DFT results

| Compound | Space group | Case | Functional | Remark | Result | lab value |
|---|---|---|---|---|---|---|
| Hf₄Ru₃Co | Pmmm | -1% biaxial strain parallel to (001) | PET-OMat-S (machine-learned potential) | - | volume 16.6 Å³ per atom | - |
| double perovskite Sr₂CoOsO₆ | I4/m | - | BEEF-vdW | - | volume 12.6 Å³ per atom | - |
| TiNi₅ | Cmmm | - | MEAM (force field) | - | shear modulus (Hill average) 92.08 GPa; Young's modulus (Hill average) 232.7 GPa; Poisson's ratio (Hill average) 0.264; longitudinal speed of sound in a polycrystal 5.947 km/s; transverse speed of sound in a polycrystal 3.369 km/s; elastic Debye temperature 492.1 K | - |
| Ni₄GaSn₂Sb | I4/mmm | - | r2SCAN | - | density of states within about 0.2 eV of the Fermi level 0.638 states/eV per atom | - |
| CsGaCl₃ | Pm-3m | optimized from Pm-3m input geometry | PBEsol | - | volume 26.4 Å³ per atom | - |
| Cd₂SeO | P-4m2 | - | HSE06 | - | volume 21.4 Å³ per atom | - |
| AgAu₇CuSn₂ | Cm | - | LDA | - | density of states within about 0.4 eV of the Fermi level 0.317 states/eV per atom | - |
| Tl2RuCl2Br4 | C2/m | -1.5% biaxial strain in the (010) plane | PBEsol | - | density of states within about 0.2 eV of the Fermi level 0.535 states/eV per atom; spin polarisation near the Fermi level -87.15 %; largest spin moment on one atom 1.272 μB; energy relative to the unstrained cell 1.274 meV/atom; mean in-plane stress, positive in tension -0.456 GPa | - |
| C₂N₂S₂Se | Pnma | under 1 GPa | DD-RSH-CAM | - | computed smallest direct gap 4.413 eV | - |
| RuPt₂NiAl₄ | Cmmm | +1% biaxial strain parallel to (010) | PET-OMat-S (machine-learned potential) | - | energy relative to the unstrained cell 1.023 meV/atom; mean in-plane stress, positive in tension 1.087 GPa | - |
| GdWO₄ | Cmmm | - | r2SCAN | - | volume 13.4 Å³ per atom | - |
| IrRhSi2 | P21/m | - | PBEsol | - | computed band gap 0.00 eV | - |
| Tl₂RhF₆ | Fm-3m | uniaxial strain ε = -3% along [110] | PBEsol | doubtful: the cells may differ in a second way, such as a distortion that only some of them made, so their differences needn't come from the stated change | computed band gap 0.00 eV | - |
| InB₂N₃ | P6₃/m | under 3 GPa | HSE06 | - | computed band gap 2.73 eV | - |
| Au₈Zn₂Mg | C2/m | - | PBEsol | - | computed band gap 0.00 eV | - |
| PbCdSSe | P2/m | - | HSE06 | doubtful: it includes the strain energy of another functional's geometry | formation energy -0.52 eV per atom | - |
| Cr₈Co | I4/mmm | - | PBEsol | - | density of states within about 0.2 eV of the Fermi level 0.991 states/eV per atom; spin polarisation near the Fermi level 13.69 %; largest spin moment on one atom 1.296 μB | - |
| Mg3N2 | P-3m1 | - | r2SCAN | - | onset of strong absorption (10 per μm) 3.700 eV; reflectance at 589 nm 15.97 %; refractive index at 589 nm 2.331; extinction coefficient at 589 nm 0.000; refractive index at 193 nm 2.376; extinction coefficient at 193 nm 0.976 | Mg3N2 (Ia-3): refractive index 2.3 (film, at 886 nm, spectroscopic ellipsometry) |
| CsAgBr₂ | P4/nmm | - | PBEsol+D3(BJ) | - | formation energy -1.40 eV per atom | - |
| cubic CsPbCl3 | Pm-3m | - | AM05 | - | computed smallest direct gap 1.988 eV | - |
| Sc₂Ti₂Ir₃ | R-3m | - | PET-MAD-S 1.6 (machine-learned potential) | - | lowest optical phonon at the zone centre (negative if imaginary) 97.05 cm⁻¹ | - |
| orthorhombic tridymite (SiO2) | C2221 | -1% uniaxial strain along [100] | HSEsol | - | computed smallest direct gap 7.390 eV | unstrained SiO2 (P42/mnm): optical gap 8.75 eV (single crystal, 290 K, optical absorption threshold) |
| HfSnSe₄ | P-3m1 | +2% biaxial strain parallel to (0001) | rev-vdW-DF2 | - | computed band gap 0.25 eV | - |
| Na2H16SO12 | P-1 | +1.5% biaxial strain in the (001) plane | HSE06+D3 | - | longest distance from Na to its first shell of neighbours 2.625 Å | - |
| Sc2PdCu2 | I4/mmm | - | r2SCAN+SOC | - | density of states within about 0.2 eV of the Fermi level 0.426 states/eV per atom | - |
| Ni5Ag3 | Cmmm | on the lattice of Ni5Cu3 | HSE12s | - | computed band gap 0.00 eV | - |
| CaZn₃In | I4mm | - | PBEsol | - | formation energy -0.22 eV per atom | - |
| MoCl6 | P-31m | at 0.5 GPa | HSE06+D3 | - | mean electron effective mass 1.13 electron masses | - |
| La₃Pt₂Ge₂ | Immm | - | HSE06 | - | computed band gap 0.00 eV | - |
| luzonite Cu₃AsS₄ | - | +2.4% biaxial strain parallel to (100) | HSE06 | doubtful | computed smallest direct gap 0.761 eV | unstrained Cu3AsS4 (I-42m): band gap 1.2 eV |
| C8H7NO2 | P21 | - | HSE06+D3(BJ) | doubtful: it includes the strain energy of another functional's geometry | formation energy -0.24 eV per atom | - |
| C₆H₃Cl₃ | C2/c | under 1 GPa | HSEsol | - | computed smallest direct gap 4.523 eV; hole mass (harmonic mean over directions) 1.667 m_e | - |